| formula | symmetry | case | functional | mean atomic volume [A^3/atom] | measured |
|---|---|---|---|---|---|
| rhombohedral BaTiO3 | R3m | - | PET-MAD-S 1.6 (machine-learned potential) | 13.0 | volume 12.84 Å³/atom (diffraction) |
| NbSTe | No. 160 | - | rev-vdW-DF2 | 23.5 | - |
| ordered Ge0.25Si0.75 | No. 156 | biaxially strained by +1.2% in the (0001) plane | PBE | 21.6 | - |
| AgCuGa2Se4 | No. 82 | - | PBEsol | 23.1 | - |
| Hf2ZrSnO8 | No. 121 | - | PET-MAD-S 1.6 (machine-learned potential) | 11.3 | - |
| Cd4SnS3Te2 | I4mm | - | LDA | 23.0 | - |
| Hf3Si2 | No. 127 | - | SCAN | 17.6 | - |
| AuAlCl4 | No. 12 | - | PBE+D3(BJ) | 23.0 | - |
| In2PAs | I-42d | - | PET-MAD-S 1.6 (machine-learned potential) | 27.0 | - |
| Co3PdSi4 | No. 146 | - | WC | 11.5 | - |
| TiTa3NbC5 | No. 160 | - | PBE | 11.0 | - |
| SnGeSSe3 | P3m1 | -0.8% biaxial strain in the (0001) plane | r2SCAN+D3(BJ) | 23.5 | - |
| ordered In0.4Al0.6P0.8As0.2 | No. 160 | - | r2SCAN | 23.0 | - |
| PdAgCoIn | No. 156 | - | PET-OMat-S (machine-learned potential) | 16.7 | - |
| rock-salt CsCl | No. 225 | under an applied pressure of 4 GPa | PET-OMat-S (machine-learned potential) | 36.4 | CsCl (Fm-3m) at ambient pressure: volume 43.24 Å³/atom (diffraction) |
| hcp Ag | - | -0.5% strain applied along the [0001] axis | PBE | 17.8 | unstrained Ag (P63/mmc): volume 17.81 Å³/atom (diffraction) |